Computed values

[a learned potential, on a structure that the potential relaxed and DFT didn't] BaAu2H2 (P-6m2): volume after relaxation with a machine-learning interatomic potential instead of DFT = 18.77 Å³ per atom, MLIP formation energy (MLIP-relaxed structure, no DFT relaxation) = -0.333 eV per atom, energy relative to competing phases from a machine-learning potential, on a geometry optimized with the potential but not with DFT = 83 meV/atom
[a learned potential, on a structure that the potential relaxed and DFT didn't] Li4CuBeSi2 (P-6m2, hexagonal): volume after relaxation with a machine-learning interatomic potential instead of DFT = 14.27 Å³ per atom, MLIP formation energy (MLIP-relaxed structure, no DFT relaxation) = -0.204 eV per atom, energy relative to competing phases from a machine-learning potential, on a geometry optimized with the potential but not with DFT = 31 meV/atom
[a learned potential, on a structure that the potential relaxed and DFT didn't] MoGeB (Cmcm, orthorhombic): volume after relaxation with a machine-learning interatomic potential instead of DFT = 11.75 Å³ per atom, MLIP formation energy (MLIP-relaxed structure, no DFT relaxation) = -0.089 eV per atom, energy relative to competing phases from a machine-learning potential, on a geometry optimized with the potential but not with DFT = 238 meV/atom
[a learned potential, on a structure that the potential relaxed and DFT didn't] Li4Tc6Pt2H3 (P-3m1): volume after relaxation with a machine-learning interatomic potential instead of DFT = 11.54 Å³ per atom, MLIP formation energy (MLIP-relaxed structure, no DFT relaxation) = -0.252 eV per atom, energy relative to competing phases from a machine-learning potential, on a geometry optimized with the potential but not with DFT = 94 meV/atom
[a learned potential, on a structure that the potential relaxed and DFT didn't] P2O5 (P321, trigonal): volume after relaxation with a machine-learning interatomic potential instead of DFT = 12.39 Å³ per atom, MLIP formation energy (MLIP-relaxed structure, no DFT relaxation) = -2.185 eV per atom, energy relative to competing phases from a machine-learning potential, on a geometry optimized with the potential but not with DFT = 72 meV/atom; vs expt.: P2O5 (Pnma): volume 11.69 Å³/atom (diffraction); P4O10 (hexagonal (H form), R3c): formation enthalpy -713.2 kcal/mol (298 K)
[a learned potential, on a structure that the potential relaxed and DFT didn't] ZnPtTeO6 (P312, trigonal): volume after relaxation with a machine-learning interatomic potential instead of DFT = 11.10 Å³ per atom, MLIP formation energy (MLIP-relaxed structure, no DFT relaxation) = -1.119 eV per atom, energy relative to competing phases from a machine-learning potential, on a geometry optimized with the potential but not with DFT = -12 meV/atom
[a learned potential, on a structure that the potential relaxed and DFT didn't] Na4PdO2 (R-3m, rhombohedral): volume after relaxation with a machine-learning interatomic potential instead of DFT = 14.71 Å³ per atom, MLIP formation energy (MLIP-relaxed structure, no DFT relaxation) = -1.066 eV per atom, energy relative to competing phases from a machine-learning potential, on a geometry optimized with the potential but not with DFT = 150 meV/atom
[a learned potential, on a structure that the potential relaxed and DFT didn't] TbNi2Si6 (Cmcm, orthorhombic): volume after relaxation with a machine-learning interatomic potential instead of DFT = 15.19 Å³ per atom, MLIP formation energy (MLIP-relaxed structure, no DFT relaxation) = -0.398 eV per atom, energy relative to competing phases from a machine-learning potential, on a geometry optimized with the potential but not with DFT = 93 meV/atom
[a learned potential, on a structure that the potential relaxed and DFT didn't] Tm3Pt13Al2 (P4/mmm, tetragonal): volume after relaxation with a machine-learning interatomic potential instead of DFT = 16.40 Å³ per atom, MLIP formation energy (MLIP-relaxed structure, no DFT relaxation) = -0.825 eV per atom, energy relative to competing phases from a machine-learning potential, on a geometry optimized with the potential but not with DFT = 145 meV/atom
[a learned potential, on a structure that the potential relaxed and DFT didn't] AgSc4Se5 (I4/m, tetragonal): volume after relaxation with a machine-learning interatomic potential instead of DFT = 20.47 Å³ per atom, MLIP formation energy (MLIP-relaxed structure, no DFT relaxation) = -1.565 eV per atom, energy relative to competing phases from a machine-learning potential, on a geometry optimized with the potential but not with DFT = 168 meV/atom
[a learned potential, on a structure that the potential relaxed and DFT didn't] LaPtC2 (Amm2, orthorhombic): volume after relaxation with a machine-learning interatomic potential instead of DFT = 15.24 Å³ per atom, MLIP formation energy (MLIP-relaxed structure, no DFT relaxation) = -0.310 eV per atom, energy relative to competing phases from a machine-learning potential, on a geometry optimized with the potential but not with DFT = 251 meV/atom
[a learned potential, on a structure that the potential relaxed and DFT didn't] Zr3V2Si3B (P6_3/mcm, hexagonal): volume after relaxation with a machine-learning interatomic potential instead of DFT = 15.07 Å³ per atom, MLIP formation energy (MLIP-relaxed structure, no DFT relaxation) = -0.781 eV per atom, energy relative to competing phases from a machine-learning potential, on a geometry optimized with the potential but not with DFT = 89 meV/atom
[a learned potential, on a structure that the potential relaxed and DFT didn't] NaYO4 (Fddd): volume after relaxation with a machine-learning interatomic potential instead of DFT = 12.28 Å³ per atom, MLIP formation energy (MLIP-relaxed structure, no DFT relaxation) = -2.027 eV per atom, energy relative to competing phases from a machine-learning potential, on a geometry optimized with the potential but not with DFT = 93 meV/atom
[a learned potential, on a structure that the potential relaxed and DFT didn't] TlPbTe2F2 (Pmma, orthorhombic): volume after relaxation with a machine-learning interatomic potential instead of DFT = 26.70 Å³ per atom, MLIP formation energy (MLIP-relaxed structure, no DFT relaxation) = -1.152 eV per atom, energy relative to competing phases from a machine-learning potential, on a geometry optimized with the potential but not with DFT = 89 meV/atom
[a learned potential, on a structure that the potential relaxed and DFT didn't] Y2Ni8Ir9 (R-3m, rhombohedral): volume after relaxation with a machine-learning interatomic potential instead of DFT = 14.49 Å³ per atom, MLIP formation energy (MLIP-relaxed structure, no DFT relaxation) = -0.198 eV per atom, energy relative to competing phases from a machine-learning potential, on a geometry optimized with the potential but not with DFT = 98 meV/atom
[a learned potential, on a structure that the potential relaxed and DFT didn't] CsPb3Sn2 (P-3m1, trigonal): volume after relaxation with a machine-learning interatomic potential instead of DFT = 34.28 Å³ per atom, MLIP formation energy (MLIP-relaxed structure, no DFT relaxation) = -0.096 eV per atom, energy relative to competing phases from a machine-learning potential, on a geometry optimized with the potential but not with DFT = 57 meV/atom